Calculated properties

In the lab, unstrained Bi3In5 (tetragonal, I4/mcm) shows a = 8.544, c = 12.68 Å.
Q: What does DFT (LDA) give for tetragonal Bi3In5 (space group I4/mcm, tetragonal) (uniaxial [110] strain of -2%)?
A: The a is 8.199 Å, the c-axis lattice parameter is 12.81 Å, the density is 9.267 g/cm3, the nearest-neighbor distance averaged over all atoms is 3.152 Å, the minimum first-shell coordination distance d_min of Bi is 3.084 Å and the longest Bi–X distance (X = first-shell neighbor) is 3.540 Å.

Q: What does DFT-r2SCAN give for HfGeSi2O8 (space group P3m1)?
A: The a is 5.557 Å, the c-axis lattice parameter is 9.284 Å, the density is 2.911 g/cm3 and the nearest-neighbor distance averaged over all atoms is 1.653 Å.

Task: estimate the DFT-PBEsol result for trigonal Cd2SrPSb (space group P3m1, trigonal).
Answer: a 4.513 Å, c-axis lattice parameter 7.488 Å, density 5.849 g/cm3 and nearest-neighbor distance averaged over all atoms 2.816 Å

Q: What does DFT-r2SCAN give for monoclinic FeKSe2 (space group C2/c, monoclinic) (biaxially strained by -1% in the (001) plane)?
A: The a is 7.290 Å, the lattice parameter b is 11.66 Å, the c-axis lattice parameter is 5.678 Å, the density is 3.795 g/cm3, the nearest-neighbor distance averaged over all atoms is 2.624 Å and the minimum first-shell coordination distance d_min of Se is 2.357 Å.

In experiments on BiFeO3 (R3c), a = 5.574, c = 13.856 Å (rhombohedral perovskite, powder, calcined at 840 C, multiphase sample, XRD Rietveld) and the density is 8.37 g/cm³.
Task: estimate the DFT-PBEsol result for rhombohedral bismuth ferrite.
Answer: a 5.545 Å, c-axis lattice parameter 13.63 Å, density 8.586 g/cm3, nearest-neighbor distance averaged over all atoms 2.011 Å, minimum first-shell coordination distance d_min of O 1.936 Å and longest O–X distance (X = first-shell neighbor) 2.439 Å

Task: estimate the DFT-PBE result for TaVO5 (space group Pm) (at 3 GPa).
Answer: a 3.796 Å, lattice parameter b 3.633 Å, c-axis lattice parameter 6.353 Å, density 5.971 g/cm3, nearest-neighbor distance averaged over all atoms 1.825 Å and minimum first-shell coordination distance d_min of Ta 1.908 Å

Q: What does DFT-PBEsol give for orthorhombic Ti2PbBaO6 (space group Pmm2, orthorhombic) (uniaxial [001] strain of -2%)?
A: The a is 3.945 Å, the lattice parameter b is 7.876 Å, the c-axis lattice parameter is 4.021 Å, the density is 7.127 g/cm3, the nearest-neighbor distance averaged over all atoms is 2.049 Å and the minimum first-shell coordination distance d_min of Pb is 2.542 Å.

Task: estimate the DFT-PBEsol result for rhombohedral AlInCdO4 (space group R3m, rhombohedral) (uniaxial [0001] strain of -1.5%).
Answer: a 3.336 Å, c-axis lattice parameter 26.53 Å, density 6.198 g/cm3, nearest-neighbor distance averaged over all atoms 1.986 Å, minimum first-shell coordination distance d_min of In 2.170 Å and longest In–X distance (X = first-shell neighbor) 2.207 Å

Task: estimate the PBE+D3(BJ) result for monoclinic TiTaS2Se2 (space group C2/m, monoclinic) (biaxially strained by -0.75% in the (100) plane).
Answer: a 13.12 Å, lattice parameter b 3.374 Å, c-axis lattice parameter 5.852 Å, density 6.417 g/cm3, nearest-neighbor distance averaged over all atoms 2.470 Å and minimum first-shell coordination distance d_min of Ta 2.457 Å

Task: estimate the PBE+D3(BJ) result for TaSnSe4 (space group P-3m1) (-3% biaxial strain in the (0001) plane).
Answer: a 3.538 Å, c-axis lattice parameter 12.35 Å, density 7.632 g/cm3, nearest-neighbor distance averaged over all atoms 2.633 Å, minimum first-shell coordination distance d_min of Se 2.612 Å and longest Se–X distance (X = first-shell neighbor) 2.655 Å

Task: estimate the PBE+D3(BJ) result for monoclinic Zn2AsBr (space group P2, monoclinic) (biaxially strained by +1.6% in the (001) plane).
Answer: a 7.157 Å, lattice parameter b 4.175 Å, c-axis lattice parameter 9.303 Å, density 5.118 g/cm3, nearest-neighbor distance averaged over all atoms 2.424 Å and minimum first-shell coordination distance d_min of As 2.382 Å

Q: What does DFT-PBEsol give for NaLiMn3O6 (space group C2) (+2% uniaxial strain along [100])?
A: The a is 5.413 Å, the lattice parameter b is 8.393 Å, the c-axis lattice parameter is 5.503 Å, the density is 4.144 g/cm3, the nearest-neighbor distance averaged over all atoms is 1.952 Å and the minimum first-shell coordination distance d_min of Mn is 1.876 Å.

Experimentally, CuKO (I4/mmm) has a = 9.35, c = 5.44 Å (diffraction). Experimentally, CuKO (KAgO type, I-4m2) has a density of 3.32 g/cm³ (X-ray density).
Q: What does DFT-PBEsol give for tetragonal CuKO (space group I4/mmm, tetragonal)?
A: The a is 9.211 Å, the c-axis lattice parameter is 5.474 Å, the density is 3.393 g/cm3 and the nearest-neighbor distance averaged over all atoms is 2.108 Å.

Q: What does DFT-PBE give for tetragonal Zn4CdS5 (space group I-4m2, tetragonal) (biaxially strained by +2% in the (110) plane)?
A: The a is 3.897 Å, the c-axis lattice parameter is 28.45 Å, the density is 4.111 g/cm3, the nearest-neighbor distance averaged over all atoms is 2.395 Å, the minimum first-shell coordination distance d_min of Cd is 2.557 Å and the longest Cd–X distance (X = first-shell neighbor) is 2.557 Å.

Q: What does DFT (LDA) give for trigonal InCuCo (space group P3m1, trigonal) (biaxially strained by +0.5% in the (0001) plane)?
A: The a is 4.215 Å, the c-axis lattice parameter is 5.188 Å, the density is 9.876 g/cm3, the nearest-neighbor distance averaged over all atoms is 2.531 Å, the minimum first-shell coordination distance d_min of Co is 2.545 Å and the longest Co–X distance (X = first-shell neighbor) is 3.013 Å.

Q: What does DFT-PBE give for orthorhombic Ru2Ba2N3F3 (space group Fmm2, orthorhombic)?
A: The a is 7.754 Å, the c-axis lattice parameter is 7.257 Å, the density is 4.888 g/cm3 and the nearest-neighbor distance averaged over all atoms is 2.230 Å.